First-principles data

- Au: PET-MAD-S 1.6 (machine-learned potential) volume per atom 17.8 Å^3/atom; vs lab value: volume 16.96 Å³/atom (diffraction)